Computed values

Calculations on silver aluminum ditelluride (P-4m2, tetragonal) with DFT (r2SCAN) yield a ΔHf of -0.41 eV per atom.
With DFT (r2SCAN), we obtain for the Nb4NiGa(332) surface (P4/mcc, tetragonal) (non-spin-polarized) a surface energy of 2.47 J/m².
Calculations on Pd5B2 (C2/c, monoclinic) with DFT (r2SCAN) yield a theoretical E_gap of 0.00 eV. Measurements on it find a band gap of 0 eV (metallic, no gap).
With r2SCAN+U, we obtain for Fe10O11 (P-1, triclinic) a magnetic moment of 0.00 Bohr magnetons per atom.
With DFT (r2SCAN), we obtain for the Hg4SeS3(120) surface (Pmn21, orthorhombic) (remark: perhaps lowered by a distortion) a surface energy of 0.16 J/m².
Calculations on the (02-21) surface of Rh4GaGe3 (R3) with DFT (r2SCAN) yield a surface energy of 1.44 J/m².
With DFT (r2SCAN), we obtain for the Ga7Nb8BO32(101) surface (Cm, monoclinic) a surface energy of 0.89 J/m².
Calculations on cesium tetraperoxotantalate(V) (I-42m, tetragonal) with DFT (r2SCAN) yield a shear modulus μ of 12 GPa and a modulus of elasticity in tension of 32 GPa.
Calculations on the Sc5GeTe4(310) surface (I4/m, tetragonal) with r2SCAN+rVV10 yield a WF of 3.52 eV.
With r2SCAN+U, we obtain for Fe38O39 (P-1, triclinic) a ΔHf of -1.44 eV per atom.
Calculations on Al2MoO6 (P42/mnm, tetragonal) with the study of doping limits (r2SCAN, against HSE06's band edges) yield an n-type pinning energy below the CBM of -0.64 eV and a p-type doping limit relative to the valence band maximum of 1.36 eV.
Calculations on P_i in BaIn2O4 (P21/c, monoclinic) with the study of a defect in DD-RSH-CAM (with r2SCAN's lattice and size correction) yield a depth of the defect donor level below the conduction band edge (DD-RSH-CAM functional) of 0.16 eV, a defect acceptor ionization energy EA − EV from DD-RSH-CAM of 3.75 eV and a min(ET − EV, EC − ET) for the deepest defect level in DD-RSH-CAM of 1.00 eV.
With hybrid DFT (HSE06), we obtain for Na2Zn2Se3 (C2/c, monoclinic) a theoretical smallest direct gap of 2.57 eV.
With DFT (r2SCAN), we obtain for molybdenum diarsenide (C2/m, monoclinic) a volume per atom of 17.0 Å^3/atom. Measurements on MoAs2 (C2) find a volume of 16.77 Å³/atom (diffraction).
Calculations on Hf4ZrMnSb2 (I4/mcm, tetragonal) with DFT (r2SCAN) yield a volume per atom of 20.8 Å^3/atom.
With DFT (r2SCAN), we obtain for the (110) surface of MgTiPt2 (Fm-3m) a surface energy of 1.33 J/m².
With RPBE, we obtain for the Pd3Sn2Sb(031) surface (Pnma, orthorhombic) a *CO adsorption energy ΔE from RPBE of -0.24 eV, a *COOH adsorption energy ΔE from RPBE of -0.03 eV and a RPBE adsorption energy difference (CO minus COOH) of -0.21 eV.
Calculations on ScInS3 (Fddd, orthorhombic) with r2SCAN+rVV10 yield a shear modulus μ of 35 GPa and a modulus of elasticity in tension of 88 GPa.
Calculations on Cu2GeTe2S (Cc, monoclinic) with r2SCAN+rVV10 yield a ΔHf of -0.15 eV per atom.
Calculations on the (10-12) surface of BaCu2GeS4 (P3121) with DFT (r2SCAN) yield a surface energy of 0.54 J/m².
Calculations on scheelite-type gadolinium orthovanadate with r2SCAN, with faces that a learned potential relaxed and DFT didn't yield a nanoparticle formation energy ΔEf at a size of 5 nm, using slab models relaxed only with a machine-learned interatomic potential of -3.120 eV per atom.
With the study of a defect (r2SCAN+rVV10, against HSE06's band edges), we obtain for As on S's site in ZnIn4P4S (R3m) a defect formation energy for a midgap Fermi level, minimized over the allowed atomic chemical potentials of -0.14 eV.
With DFT (r2SCAN), we obtain for the CaCo3Si2(101) surface (Imma, orthorhombic) a surface energy of 1.80 J/m².
Calculations on Cl_i in Hf3MoC4 (R-3m, rhombohedral) with DFT (r2SCAN) (remark: with one C atom pushed out of its site) yield a ΔV on adding one Cl atom of 26.6 Å^3.